DFT results

crystal & symmetry & system & functional & remark & maximum zone-center phonon frequency (no LO-TO splitting) [cm^-1] & observed \\
\hline
potassium tetrabromopalladate(II) (K$_2$PdBr$_4$) & P4/mmm, no. 123 & +2% [001] uniaxial strain & DFT-PBEsol & without LO-TO splitting & 259 & unstrained K2PdBr4 (P4/mmm): highest zone-centre phonon 260 cm⁻¹ (vibrational spectroscopy) \\
Zn$_2$SSe & P-4m2, no. 115 & - & DFT-PBEsol & without LO-TO splitting & 287 & - \\
TiNbC & P3m1, no. 156 & - & DFT-PBEsol & without LO-TO splitting & 633 & - \\
rock-salt zinc oxide & - & pressurized to 12 GPa & DFT-PBEsol & without LO-TO splitting & 293 & ZnO (P63mc) at ambient pressure: highest zone-centre phonon 551.7 cm⁻¹ (single crystal, 10 K, inelastic neutron scattering) \\
TiNbCN & Pmm2, no. 25 & - & DFT-PBEsol & without LO-TO splitting & 600 & - \\
TaRhAl2 & P4/mmm & - & DFT-r2SCAN & without LO-TO splitting & 366 & - \\
Cs2TeI6 & Fm-3m & - & DFT-PBEsol & without LO-TO splitting & 163 & - \\
Ni$_2$AgGe & Fm-3m, no. 225 & - & DFT-PBEsol & without LO-TO splitting & 227 & - \\
AgSc3N & #221 & - & PET-MAD-S 1.6 (machine-learned potential) & without LO-TO splitting & 469 & - \\
mercuric fluoride (HgF$_2$) & Fm-3m, no. 225 & - & DFT-PBEsol & without LO-TO splitting & 241 & - \\
cubic potassium antimonide & - & - & DFT-PBEsol & without LO-TO splitting & 117 & - \\
CuPt-type InAlP$_2$ & - & - & DFT-PBEsol & without LO-TO splitting & 418 & - \\
AlScIn$_2$N$_4$ & I-4m2, no. 119 & - & MACE-MPA-0 (machine-learned potential) & without LO-TO splitting & 506 & - \\
rutile tin dioxide & - & (001)-plane biaxial strain: -3%, cell clamped out of plane & PBEsol+D3 & without LO-TO splitting & 813 & unstrained SnO2 (rutile (cassiterite), P42/mnm): highest zone-centre phonon 773 cm⁻¹ (Raman) \\
α-cesium chloride & - & pressurized to 4.5 GPa & DFT-PBEsol & without LO-TO splitting & 144 & CsCl (Pm-3m): highest zone-centre phonon 101 cm⁻¹ (film, far-infrared transmission) \\
ScAuAl & P6$_3$mc, no. 186 & - & DFT-PBEsol & without LO-TO splitting & 331 & - \\
wurtzite BP & P63mc & +2% biaxial strain in the (0001) plane & PET-OMAD-S (machine-learned potential) & without LO-TO splitting & 760 & unstrained BP (zinc blende, F-43m): highest zone-centre phonon 794 cm⁻¹ (300 K, Raman scattering) \\
Ca$_2$PBr & R-3m, no. 166 & - & PET-OMat-S (machine-learned potential) & without LO-TO splitting & 256 & - \\
beta-Sn & I41/amd & -2.4% biaxial strain in the (001) plane, other dimensions held & PET-OMAD-S (machine-learned potential) & without LO-TO splitting & 151 & unstrained Sn (beta-Sn, body-centred tetragonal, I41/amd): highest zone-centre phonon 125.1 cm⁻¹ (300 K, Raman scattering) \\
Au$_2$CuIn & P3m1, no. 156 & - & PET-OMAD-S (machine-learned potential) & without LO-TO splitting & 205 & - \\
TaRuN & P4/nmm, no. 129 & - & DFT-PBEsol & without LO-TO splitting & 580 & - \\
Rb$_2$PtC$_2$ & P-3m1, no. 164 & with the lattice vectors of Cs$_2$PtC$_2$ & DFT-PBEsol & without LO-TO splitting & 1761 & unstrained Rb2PtC2 (P-3m1): highest zone-centre phonon 1833 cm⁻¹ (powder, Raman) \\
YScN$_2$ & P3m1, no. 156 & - & PET-OMAD-S (machine-learned potential) & without LO-TO splitting & 550 & - \\
indium antimonide (InSb) & F-43m, no. 216 & with the lattice vectors of GaSb & DFT-PBEsol & without LO-TO splitting & 223 & unstrained InSb (zinc blende, F-43m): highest zone-centre phonon 180 cm⁻¹ (Raman spectroscopy) \\
HfGeN$_2$ & P-6m2, no. 187 & - & PET-OMAD-S (machine-learned potential) & without LO-TO splitting & 563 & - \\
Ti$_2$AgAl & P3m1, no. 156 & - & PET-MAD-S 1.6 (machine-learned potential) & without LO-TO splitting & 287 & - \\
CsCl-type RhY & - & - & PET-OMAD-S (machine-learned potential) & without LO-TO splitting & 148 & - \\
D022 titanium trialuminide & - & (001)-plane biaxial strain: +1.5%, cell clamped out of plane & DFT (LDA) & without LO-TO splitting & 332 & - \\
L12 LaPd$_3$ & - & biaxial ε$_∥$ = -3.6%, (001) plane & DFT-r2SCAN & without LO-TO splitting & 170 & - \\
YCo$_2$Si$_2$ & I4/mmm, no. 139 & - & DFT-PBEsol & without LO-TO splitting & 416 & - \\
TiCu$_2$Pt & Fm-3m, no. 225 & - & DFT-PBEsol & without LO-TO splitting & 248 & - \\
δ-titanium nitride & - & +1.6% [111] uniaxial strain & MEAM (force field) & without LO-TO splitting & 540 & - \\